Computed values

Compound & Symmetry & Theory & Calculated VBM–CBM gap [eV] & experiment \\
\hline
Br5 Na2 Sb1 & C2, no. 5 & HSE06 & 1.97 & - \\
K$_{2}$CrBr$_{4}$ (potassium chromium bromide) & P4/mmm, no. 123 & r2SCAN+rVV10 & 2.42 & - \\
F2 O9 Pb2 Ti4 & C2/m, no. 12 & r2SCAN & 2.73 & band gap 3.0 eV (powder, UV-visible diffuse reflectance) \\
LaRh2B & Cmcm & r2SCAN & 0.00 & - \\
Na$_{2}$BaCu$_{2}$As$_{2}$ (sodium barium copper arsenide) & Pm, no. 6 & HSE06 & 1.20 & - \\
As2 In4 Se3 & Imm2, no. 44 & HSE06 & 0.93 & - \\
iron(II) fluoride & Imma, no. 74 & r2SCAN+U & 2.59 & - \\
Br6 Pt1 Se2 & P$\bar{1}$, no. 2 & HSE06 & 1.79 & - \\